Simulation summary

compound; symmetry; case; experiment; functional; remark; result
lanthanum lutetium scandium oxide (La6LuScO2); Fm-3m, cubic; +1% biaxial strain in the (001) plane; -; MACE-MPA-0 (machine-learned potential); -; frequency of the lowest Γ-point optical mode (negative values denote imaginary frequencies) -28.06 cm-1
Ruddlesden-Popper strontium orthotitanate; -; +2.25% shear strain between [001] and [110]; Sr2TiO4 (I4/mmm): thermal conductivity 2.9 W/(m K) (film, 200 nm, along c, 295 K, time-domain thermoreflectance); GGA-PBEsol; -; "frequency of the lowest Γ-point optical mode (negative values denote imaginary frequencies) 113.9 cm-1; lattice thermal conductivity at 300 K, averaged over x, y and z 5.292 W m⁻¹ K⁻¹; phonon thermal conductivity perpendicular to the c-axis at 300 K 5.719 W m⁻¹ K⁻¹; lattice thermal conductivity parallel to c (300 K) 4.436 W m⁻¹ K⁻¹; average κL at 300 K (isotopically pure) 5.308 W m⁻¹ K⁻¹"
iridium palladium silicide (IrPdSi); F-43m, cubic; -; -; GGA-PBEsol; -; "frequency of the lowest Γ-point optical mode (negative values denote imaginary frequencies) 209.7 cm-1; e-ph coupling constant 0.165; electron mean free path λ (300 K) 28.29 nm"
Ba2InTaO6; Fm-3m; -; -; GGA-PBEsol; doubtful: the cell's symmetry or starting geometry may have kept it from a lower structure; frequency of the lowest Γ-point optical mode (negative values denote imaginary frequencies) -35.25 cm-1
cobalt gallium germanide (Co2GaGe); Fm-3m, cubic; +1.5% biaxial strain in the (001) plane; -; GGA-PBEsol; -; frequency of the lowest Γ-point optical mode (negative values denote imaginary frequencies) 169.2 cm-1
Mg2Zn2S3Se; P3m1; -; -; LDA; -; frequency of the lowest Γ-point optical mode (negative values denote imaginary frequencies) 36.08 cm-1
titanium nitride (Ti3N); R-3c, rhombohedral; -; -; SevenNet-0 (machine-learned potential); -; frequency of the lowest Γ-point optical mode (negative values denote imaginary frequencies) 120.4 cm-1
intermetallic TiHf2V; F-43m, cubic; -; -; GGA-PBEsol; -; frequency of the lowest Γ-point optical mode (negative values denote imaginary frequencies) -42.77 cm-1
intermetallic CaYIrRh3; R3m, rhombohedral; +1.2% shear strain between [0001] and [1-100]; -; r²SCAN; -; frequency of the lowest Γ-point optical mode (negative values denote imaginary frequencies) 85.00 cm-1
BeLi2Cl4; I-42m; -; -; HSEsol; -; frequency of the lowest Γ-point optical mode (negative values denote imaginary frequencies) 71.74 cm-1
titanium nickel silicide (TiNi2Si); Fm-3m, cubic; -; -; r²SCAN; -; frequency of the lowest Γ-point optical mode (negative values denote imaginary frequencies) 113.1 cm-1
TaVGa2; Amm2; -0.8% biaxial strain in the (001) plane; -; HSE; -; frequency of the lowest Γ-point optical mode (negative values denote imaginary frequencies) 44.99 cm-1